| Compound | Symmetry | Case | Functional | SCPH lowest static phonon frequency of the superlattice at 300 K with an interatomic potential corrected to the r2SCAN level [cm-1] | Static frequency of the softest cell-doubling mode at 300 K (SCPH, r2SCAN-corrected potential) [cm-1] | Static frequency of the lowest-lying zone-centre optic mode at 300 K by SCPH with an interatomic potential corrected to the r2SCAN level [cm-1] | Static frequency of the lowest zone-center optical phonon, if polar, at 300 K (SCPH, r2SCAN-corrected potential) [cm-1] | Degree of anharmonicity at 300 K with zero-point vibrations included (SCPH, ML potential corrected to r2SCAN) | Volume at 300 K from SCPH with an r2SCAN-corrected machine-learned potential [Å3/atom] | measured |
|---|---|---|---|---|---|---|---|---|---|---|
| CuScS2 | P3m1 | temperature: 300 | self-consistent phonons (a learned potential corrected by r2SCAN, on DFT's structure as the potential relaxed it when warm) | 47 | 47 | 91 | 91 | 0.30 | 18.36 | volume = 18.40 Å³/atom (diffraction) |